Compound & Space group & Case & experiment & Functional & Remark & Result \\
\hline
(100) AgBr$_{2}$I surface & C2/m & 11.0 Å thick film & - & LDA & - & CBM depth below vacuum 5.45 eV \\
NbPdTa & P4/nmm & - & - & PBEsol & - & K$_{0}$ 209 GPa \\
B20 GeRu & - & - & band gap 0.15 eV (B20 cubic, ceramic, electrical resistivity) & HSE06 & - & calculated VBM–CBM gap 0.64 eV \\
AuBe5-type HfNi$_{5}$ & - & - & - & HSE06 & - & formation enthalpy -0.32 eV atom⁻¹ \\
(001) Bi$_{2}$NiO$_{6}$ surface & P4$_{2}$/mnm & 19.5 Å thick film & - & HSE06 & - & magnetization M 0.11 Bohr magnetons per atom \\
(010) ordered Sc$_{0.2}$In$_{0.8}$N surface & Cm & 3.5 Å thick film & - & HISS & - & CBM depth below vacuum 3.08 eV \\
ordered Sn$_{0.1875}$Si$_{0.3125}$Ge$_{0.5}$ & I$\bar{4}$ & - & - & HSE06 & - & calculated maximum gap around the Fermi energy 0.949 eV; calculated occupied-unoccupied gap 0.949 eV \\
(001) ordered Cs$_{0.2}$Rb$_{0.8}$I surface & Immm & 13.0 Å thick film & - & HISS+SOC & doubtful: it includes the strain energy of another functional's geometry & surface energy per unit area 0.17 J m-2 \\
(100) tetragonal strontium iron molybdate surface & I4/m & 8.3 Å thick film & - & LDA & doubtful & work function 4.24 eV \\
(101) CuScZr$_{4}$ surface & P4/mmm & 12.3 Å thick film & - & PBEsol & - & surface energy per unit area 1.84 J m-2 \\
N$_{4}$Sc$_{4}$Zr & I4/m & $\mathrm{V_{Zr}}$ (q = 0) center, 36 atoms/cell & - & BEEF-vdW & - & DOS near E$_{F}$ (about ±0.4 eV) 0.361 states/eV per atom \\
hcp Al & P63/mmc & Li substituting for Al, 4.17% Li & - & WC & - & DOS near E$_{F}$ (about ±0.4 eV) 0.420 states/eV per atom \\
cubic perovskite strontium germanate & - & $\mathrm{Ta_{Sr}}$ center, 1 in every 8 substituted & - & MACE-MPA-0+D3(BJ) (machine-learned potential) & - & energy of substitution 3.85 eV \\
GaPt$_{12}$Y$_{3}$ & P4/mmm & - & - & PBEsol & - & DOS near E$_{F}$ (about ±0.4 eV) 0.613 states/eV per atom \\
Sr2TiOsO6 & Fm-3m & - & - & BEEF-vdW & - & DOS near E$_{F}$ (about ±0.4 eV) 0.454 states/eV per atom \\
Ga$_{2}$S$_{2}$Te & I4$_{1}$md & $\mathrm{Sn_{Te}}$ center, 1 in every 6 substituted & - & HSE06 & - & energy of substitution 1.98 eV \\
Al$_{3}$Cd$_{2}$InO$_{8}$ & R$\bar{3}$m & - & - & HSE06 & - & mass density 5.807 g/cm^3; average nearest-neighbor distance 1.980 Å; a-axis lattice constant 5.943 Å; lattice constant c 15.38 Å; average bond length from In to its 6 closest atoms 2.150 Å; average bond length from Al to its 6 closest atoms 1.945 Å \\
CaNiN (calcium nickel nitride) & P4$_{2}$/mmc & $\mathrm{B_{N}}$ center, 1 in every 8 substituted & - & PBEsol & - & energy of substitution 2.70 eV \\
CoNbTa & Fmmm & $\mathrm{Ir_{Co}}$ center, 1 in every 12 substituted & - & PBEsol & - & DOS near E$_{F}$ (about ±0.4 eV) 0.959 states/eV per atom \\
Cu$_{3}$KSe$_{2}$ & C2/m & $\mathrm{Ni_{Cu}}$ center (9-fold site), 1 in every 18 substituted & - & r2SCAN & - & total magnetic moment per cell 1 Bohr magnetons; maximum local spin moment 0.741 Bohr magnetons \\
(010) N$_{6}$TaTi$_{2}$Zr$_{3}$ surface & C2/m & 4.7 Å thick film & - & PBEsol & - & DOS near E$_{F}$ (about ±0.2 eV) 0.554 states/eV per atom \\
BeCN2 & I-42d & (110) surface, 10.9 Å film & - & r2SCAN & - & CBM depth below vacuum 2.02 eV \\
Y8Si3Te3Se & R-3m & neutral Y vacancy (6-fold site), 30-atom cell, from the pure elements & - & HSE06 & doubtful: it includes the strain energy of another functional's geometry & formation energy E$_{f}$ 4.51 eV \\
Sc3S2 & R-3c & (0001) surface, 5.8 Å film & - & SevenNet-0 (machine-learned potential) & doubtful & surface energy per unit area 0.83 J m-2 \\
MnO$_{6}$Pt$_{2}$ & P$\bar{3}$1m & - & - & TASK & doubtful & CBM effective mass 1.14 m_e \\
La$_{2}$O$_{5}$Te$_{2}$Zr$_{2}$ & I4/mmm & - & - & PBEsol & - & elastic stiffness c13 54.73 GPa; elastic stiffness c33 73.97 GPa; elastic stiffness c44 32.79 GPa; ν (Hill average) 0.266; polycrystalline longitudinal sound velocity 4.763 km s⁻¹; isotropic aggregate V$_{S}$ 2.688 km s⁻¹ \\
AuNb & Cmme & $\mathrm{W_{Nb}}$ center, 1 in every 16 substituted & - & r2SCAN & - & a-axis lattice constant 3.637 Å; b-axis length 4.336 Å; lattice constant c 8.921 Å; doped-site bond distance d$_{avg}$, averaged over the 12 nearest neighbours 2.914 Å; ΔV/V (per-atom volumes) -0.427 % \\
Ba$_{2}$N$_{3}$V & Cmcm & $\mathrm{S_{N}}$ center (6-fold site), 1 in every 18 substituted & - & r2SCAN & - & a-axis lattice constant 11.91 Å; b-axis length 6.600 Å; lattice constant c 6.027 Å; doped-site bond distance d$_{avg}$, averaged over the 2 nearest neighbours 2.240 Å; ΔV/V (per-atom volumes) 3.523 % \\
Ga$_{3}$InSTe$_{3}$ & P3m1 & $\mathrm{In_{i}}$ (q = 0) center, 32 atoms/cell & - & rVV10 & - & maximum host-atom displacement 3.389 Å \\
Ga4Al2N3As3 & R3 & - & - & SevenNet-l3i5 (machine-learned potential) & - & arithmetic mean of the Voigt and Reuss shear moduli 16.71 GPa; VRH Young's modulus 45.49 GPa; elastic stiffness c11 62.83 GPa; elastic stiffness c12 40.31 GPa; elastic stiffness c13 42.80 GPa; elastic stiffness c33 148.6 GPa \\
GeHgMgP$_{4}$Pb & I$\bar{4}$ & - & - & PBE0 & - & calculated VBM–CBM gap 1.51 eV \\
ordered Sn$_{0.5}$Ge$_{6.5}$C & Cm & - & - & PBEsol & - & DOS near E$_{F}$ (about ±0.4 eV) 0.139 states/eV per atom \\